Computed values

Within PET-OMAD-S (machine-learned potential), a (001)-oriented surface of C49 TiSi2 (7.1-Å-thick slab) is found to have a surface energy σ of 1.86 J m⁻².
A (010)-oriented surface of orthorhombic NbTi2Hf2N5 [Imm2, #44] (8.8-Å-thick slab) was studied in DFT (PBE) (remark: doubtful: it includes the strain energy of another functional's geometry), where its surface energy σ equals 1.32 J m⁻².
Within PET-OMat-S (machine-learned potential), rhombohedral SnPb4Se4Te [R3m, #160] is found to have a G_VRH of 20.36 GPa, an isotropic Young's modulus in the Voigt–Reuss–Hill (VRH) scheme of 51.95 GPa, a C11 of 67.92 GPa, a C12 of 22.21 GPa, a C13 of 29.38 GPa and a C33 of 51.11 GPa.
Measurements on ZnO (P63mc) find an ionisation energy of 8 eV (approximate). A (110)-oriented surface of body-centered tetragonal ZnO (5.9-Å-thick slab) was studied in DFT (PBEsol), where its ionization potential (IP) equals 6.43 eV.
A neutral Pt vacancy defect (v(Pt)) in a sheet of PtS2 (36-atom host supercell) was studied in revPBE, where its CBM depth below vacuum equals 5.60 eV.
The neutral W self-interstitial (W(i)) in hexagonal WSeTe [P-6m2, #187] (24-atom cell, chemical potentials of the pure elements) was studied in DFT-LDA (remark: doubtful: it includes the strain energy of another functional's geometry), where its E_form equals 3.94 eV.
Se incorporated on the N sublattice (Se(N)) (next to 2 Hf and 4 Ti) in tetragonal ordered Hf0.5Ti0.5N [P4/mmm, #123] (1/16 substitution) was studied in DFT (PBEsol), where its unit-cell parameter a equals 3.127 Å, its c-axis length equals 4.470 Å, its mean distance between the dopant and its 6 nearest neighbours equals 2.463 Å and its volume change per atom equals 4.580 %.
In experiments on BiNaS2 (alloy, Fm-3m), the band gap is 1.4 eV (nanostructure, optical absorption). Within HSE06 hybrid DFT, rhombohedral BiNaS2 [R-3m, #166] is found to have a calculated Eg of 2.14 eV.
Within r2SCAN meta-GGA, Hf3ZrSi4S4 [I4mm] (remark: doubtful: it includes the strain energy of another functional's geometry) is found to have an E_f of -1.28 eV atom⁻¹.
I incorporated on the Te sublattice (I(Te)) (site 2 of 2) in trigonal Sn2SSeTe2 [P3m1, #156] (1/8 substitution) was studied in DFT-LDA (remark: doubtful: it includes the strain energy of another functional's geometry), where its ΔE_sub equals -1.07 eV.
hexagonal ordered SrBr1.5I0.5 [P-6m2, #187] was studied in r2SCAN meta-GGA, where its cell volume per atom equals 49.2 Å3/atom.
rhombohedral TiZrCSe [R3m, #160] was studied in PBE+D2, where its DOS near EF (about ±0.4 eV) equals 0.377 states/eV per atom.
Within rev-vdW-DF2, a neutral V-on-Si antisite (next to 4 Sc, 2 Si and 3 V) in ScVSi2 [Pmn21] (32-atom cell) (remark: doubtful) is found to have a net spin magnetic moment per cell of 0.003 μ_B and a largest on-site spin moment of 0.002 μ_B.
NiPt7GeSi7 [Pm] was studied in DFT (PBE), where its D_calc equals 11.57 g/cm^3, its avg. NN distance rNN equals 2.411 Å, its unit-cell parameter a equals 5.625 Å, its unit cell dimension b equals 3.602 Å, its c-axis length equals 12.00 Å and its angle β between the conventional lattice vectors a and c equals 90.08 °.
Within DFT (PBE), rhombohedral NbBiAg2O6 [R3, #146] is found to have an E_f of -1.14 eV atom⁻¹.
Within DFT-LDA, monoclinic HfGeO4 [P21/m, #11] is found to have an electron effective mass m* of 0.50 m_e.
Within DFT (PBE), a (100)-oriented film of CoRh (film thickness ca. 8 Å, {0001} surface in the underlying hexagonal setting, Ru substitution at the outermost Co positions) is found to have a magnetization M of 0.45 Bohr magnetons per atom.
Within r2SCAN meta-GGA, Zr substituting for Bi (site 1 of 2) in a sheet of Bi2InSbTe6 (1 in 4) (remark: doubtful) is found to have an E_vac − EF of 4.56 eV.
The neutral H interstitial (H(i)) in monoclinic ordered Mg0.375Zn0.625O [Pm, #6] (32-atom cell, chemical potentials of the pure elements) was studied in MACE-MPA-0 (machine-learned potential), where its E_form equals 1.11 eV.
tetragonal ordered Hg0.25Zn0.75S [P-4m2, #115] (+1.2% biaxial strain in the (001) plane, indexed on the ordered cell) was studied in HSE06@PBE, where its calculated max. energy gap near EF equals 2.265 eV and its calculated energy gap between occupied and unoccupied states equals 2.265 eV.
A (001)-oriented surface of orthorhombic Co3Ir2 [Immm, #71] (6.5-Å-thick slab) was studied in BLYP, where its magnetization M equals 1.26 Bohr magnetons per atom.
A (11-20)-oriented surface of hexagonal W2CSi [P-6m2, #187] (10.4-Å-thick slab) was studied in r2SCAN meta-GGA, where its DOS near EF (about ±0.2 eV) equals 0.407 states/eV per atom.
The (001) surface of GaNbSi2 [P21] (15.0 Å film) was studied in DFT (PBEsol), where its surface energy σ equals 0.94 J m⁻².
Within DFT (PBE), a neutral Te vacancy defect (v(Te)) (site 1 of 6) in a sheet of Bi3SbTe6 (20-atom host supercell) is found to have an ionization potential (IP) of 4.79 eV.
tetragonal Cd3CaGe [P4/nmm, #129] was studied in PET-MAD-S 1.6 (machine-learned potential), where its C44 equals 12.34 GPa and its maximum zone-centre vibrational frequency of the computational cell equals 219.6 cm⁻¹.
A (11-20)-oriented surface of trigonal CuAgCl2 [P3m1, #156] (3.9-Å-thick slab) was studied in DFT (PBE), where its avg. NN distance rNN equals 2.279 Å, its geometric slab thickness excluding atomic radii equals 2.652 Å and its shortest nearest-neighbor distance equals 2.204 Å.
Within DFT (PBEsol), orthorhombic W3V [Cmmm, #65] is found to have an E_f of -0.06 eV atom⁻¹.
A nanosheet of monoclinic MoSSe [Cm, #8] (2-layer) was studied in rev-vdW-DF2 (remark: doubtful), where its ionization potential (IP) equals 5.51 eV.
Measurements on InAs (F-43m) find a bulk modulus of 58 GPa (cubic). InAs was studied in DFT (PBE), where its incompressibility equals 49 GPa.
orthorhombic ordered Sn0.5Si0.5O2 [C2221, #20] was studied in DFT-LDA (remark: doubtful: it includes the strain energy of another functional's geometry), where its E_f equals -2.28 eV atom⁻¹.
Within DFT-LDA, cubic ZnMn3S4 [Pm-3m, #221] is found to have a formation energy referenced to the Fm-3m phases of MnS and ZnS of 20.20 meV atom⁻¹, a Poisson's ratio (Hill) of 0.271, a longitudinal sound speed in the polycrystalline material of 5.589 km/s, a vt (polycrystal) of 3.131 km/s and a ΘD (elastic) of 426.1 K.
Within DFT (PBE), a (10-10)-oriented surface of wurtzite SiC (H-terminated 5.4 Å slab) is found to have an ionization potential (IP) of 5.06 eV.